First-principles data

| formula | space group | case | functional | remark | result | expt. |
|---|---|---|---|---|---|---|
| TiMo2B6 | R-3m | - | SevenNet-l3i5 (machine-learned potential) | without LO-TO splitting | top zone-centre optical mode 822 cm⁻¹ | - |
| Ga2Se2Te | R3m, No. 160 | - | r2SCAN+rVV10 | - | DOS within ~0.2 eV of EF 0.265 states/eV per atom | - |
| ZnCoFeSi | F-43m, No. 216 | - | BLYP | - | electronic density of states at the Fermi level N(EF) 1.304 states/eV per atom; average vF 1.924 10⁵ m/s; near-EF spin polarization -71.25 %; maximum local spin moment 2.521 μ_B | - |
| Sn3Ge2Pb | P3m1, No. 156 | - | PBE | - | ΔHf 0.16 eV/atom | - |
| Au4Cu2Pd3Sb3 | P3m1 | - | MACE-MPA-0 (machine-learned potential) | - | cell volume per atom 21.1 Å³/atom | - |
| Li5SbO5 | C2/m, No. 12 | -1.5% uniaxial strain along [001] | GLLB-SC | doubtful | mh* (harmonic average over directions) 1.448 m₀ | - |
| V3InO6 | R3 | - | PBEsol | - | net magnetization 0.60 Bohr magnetons per atom | - |
| ordered ZrGe0.5Si0.5O4 | I-4, No. 82 | -1% biaxial strain in the (100) plane | PBE | - | length of lattice vector c 10.55 Å; mass per unit volume 5.524 g/cm^3; avg. NN distance rNN 1.798 Å; shortest bond length from Zr to its first coordination sphere 2.119 Å; longest Zr bond length in the first coordination shell 2.334 Å; strain along the (100) plane normal 0.829 % | - |
| lanthanum hexaboride | Pm-3m, No. 221 | +4.5% shear strain between [110] and [001] | PET-OMat-S (machine-learned potential) | without LO-TO splitting | top zone-centre optical mode 1259 cm⁻¹ | unstrained LaB6 (Pm-3m): highest zone-centre phonon = 1262 cm⁻¹ (single crystal, A1g mode, highest of the Raman-active modes, Raman scattering) |
| W2MoSi6 | C222 | - | PET-MAD-S 1.6 (machine-learned potential) | - | frequency of the lowest Γ-point optical mode (negative values denote imaginary frequencies) 149.2 cm⁻¹ | - |
| 4H-silicon carbide | - | started as P63mc (form 1) | GFN1-xTB (tight binding) | - | ΔE relative to R3m 5.70 meV/atom | - |
| PtSnSe4 | - | free-standing 2D crystal, -2% biaxial strain in its plane | PET-MAD-S 1.6 (machine-learned potential) | - | E_strained − E_unstrained 9.244 meV/atom; average in-plane stress σ2D (+ tensile, − compressive) -1.831 N/m | - |
| TiAl2SrO6 | P4/mmm, No. 123 | on the lattice of SrAl2HfO6 | optB88-vdW | - | calculated band gap 0.40 eV | - |
| NbTaCN | P3m1, No. 156 | +0.5% uniaxial strain along [1-100] | PBE | - | DOS within ~0.2 eV of EF 0.524 states/eV per atom; average vF 3.646 10⁵ m/s; E_strained − E_unstrained 0.370 meV/atom; uniaxial tensile stress (negative in compression) 2.260 GPa | - |
| Ga2NP | R3m, No. 160 | - | SevenNet-0 (machine-learned potential) | - | cell volume per atom 16.7 Å³/atom | - |
| rock-salt thallium chloride | - | - | PBE | - | ΔHf -1.04 eV/atom | TlCl (Pm-3m): formation enthalpy = -204.1 kJ/mol (298 K) |
| Co2LuB | P6_222, No. 180 | - | PBE | - | cell volume per atom 12.7 Å³/atom | - |
| Mn2STe | Pm | - | PET-OMat-S (machine-learned potential) | doubtful: it relaxed to a cell whose proportions differ from the given one's by over 8% | cell volume per atom 26.3 Å³/atom | - |
| Al2Sn | Pnnm, No. 58 | - | PBEsol | - | DOS within ~0.2 eV of EF 0.479 states/eV per atom | - |
| hafnium oxide | P4_2/nmc, No. 137 | -1% biaxial strain in the (001) plane | PBE | - | cell volume per atom 11.0 Å³/atom | unstrained HfO2 (P21/c): volume = 11.53 Å³/atom (diffraction) |
| SbNbH8 | C2/m, No. 12 | - | PBE | - | calculated band gap 0.00 eV | - |
| Al2AgCu2 | R-3m, No. 166 | - | PET-OMat-S (machine-learned potential) | - | frequency of the lowest Γ-point optical mode (negative values denote imaginary frequencies) 72.82 cm⁻¹ | - |
| Pd2PtCoSi4 | Pm, No. 6 | -1% uniaxial strain along [010] | MACE-MPA-0 (machine-learned potential) | - | cell volume per atom 14.1 Å³/atom | - |
| ordered CdSe0.5Te0.5 | P3m1, No. 156 | - | GLLB-SC | - | calculated band gap 0.84 eV | - |